Te₂MoO₉ [Cmmm] was studied in MS2, where its calculated direct gap Eg,dir equals 1.705 eV.
Within WC, Li₂TaNbO₆ [R3] is found to have a cell volume per atom of 10.6 Å^3/atom.
Within DFT-LDA, BiScO₃ [P4mm] (P = 2 GPa) is found to have a cell volume per atom of 13.5 Å^3/atom. When BiScO3 (C2) at ambient pressure is measured, the volume is 13.73 Å³/atom (diffraction).
Within r2SCAN meta-GGA, Cu₂CdTiS₄ [I-42m] (-2.25% (110) biaxial strain) is found to have a cell volume per atom of 19.6 Å^3/atom.
Within GFN1-xTB (tight binding), SnSi₅ [P3m1] (in the unit cell of GeSi₅) is found to have a G_Hill of 32.31 GPa, an E_Hill of 87.54 GPa, a C11 of 147.6 GPa, a C12 of 79.07 GPa, a C13 of 68.73 GPa and a C33 of 176.9 GPa.
CuCo₇ [P4/mmm] was studied in vdW-DF-C09, where its DOS within ~0.2 eV of EF equals 1.151 states/eV per atom, its spin polarisation near the Fermi level equals -72.80 % and its largest on-site spin moment equals 1.648 Bohr magnetons.
CoCuIn₃ [P3m1] was studied in GGA-PBE, where its cell volume per atom equals 18.8 Å^3/atom.
Within MACE-MPA-0 (machine-learned potential), In₂Al₃Sb₂As₃ [R3m] (P = 2 GPa) is found to have a cell volume per atom of 27.1 Å^3/atom.